Q: What does rev-vdW-DF2 give for zinc blende gallium antimonide (F-43m)?
A: The bulk modulus is 43 GPa.
Experimentally, it has a bulk modulus of 56.35 GPa (cubic, 298 K).

Q: What does LDA give for cubic lanthanum aluminate (Pm-3m) (+0.8% biaxial strain in the (001) plane)?
A: The density is 6.696 g/cm³, the mean distance to the nearest neighbour is 2.030 Å, the shortest distance from La to its first shell of neighbours is 2.651 Å, the longest distance from La to its first shell of neighbours is 2.669 Å and the strain normal to the (001) plane is -0.566 %.
When unstrained LaAlO3 (pseudocubic perovskite, R-3c) is measured, the density is 6.51 g/cm³ (single crystal, 298 K).

Task: estimate the r2SCAN result for Ta3WSi2 (C2).
Answer: volume 15.6 Å³ per atom

Q: What does PBEsol give for BaInP (I41md)?
A: The density is 5.380 g/cm³, the mean distance to the nearest neighbour is 2.838 Å, the lattice constant a is 4.813 Å, the lattice constant c is 15.09 Å and the mean distance from the P site to its 3 nearest neighbours is 2.650 Å.

Q: What does PBEsol give for tetragonal PbTiO3 (P4mm) (+1.2% biaxial strain in the (100) plane)?
A: The energy relative to the unstrained cell is 1.424 meV/atom and the mean in-plane stress, positive in tension is 1.758 GPa.

Task: estimate the PBE result for PbGe3 (P-4m2) (on the lattice of SnGe3).
Answer: calculated band gap 0.00 eV

Task: estimate the PBEsol result for BaSrHf2O6 (P4/mmm) (+1.6% biaxial strain in the (110) plane) (remark: doubtful).
Answer: hole mass (harmonic mean over directions) 1.389 m_e

Task: estimate the rigid-ion Morse (force field) result for Sc2Ti2O7 (C2/m) (-0.75% uniaxial strain along [100]).
Answer: energy relative to the unstrained cell 0.313 meV/atom and uniaxial stress, positive in tension -1.016 GPa

Task: estimate the PBE result for Bi3As3Te4Se2 (P3m1) (remark: doubtful: it includes the strain energy of another functional's geometry).
Answer: energy of formation -0.05 eV per atom

Task: estimate the PBE result for A-type yttrium oxide (P-3m1) (remark: without LO-TO splitting).
Answer: top optical phonon 485 cm⁻¹
In experiments on Y2O3 (Ia-3), the highest zone-centre phonon is 592 cm⁻¹ (powder, Raman).

Q: What does r2SCAN give for a sheet of SnMgO2 (+1.5% uniaxial strain along a shortest lattice vector) (remark: doubtful)?
A: The ionization potential is 3.69 eV.

Q: What does PBEsol+D3(BJ) give for ordered Si0.5Ge0.5O2 (I41md)?
A: The volume is 8.6 Å³ per atom.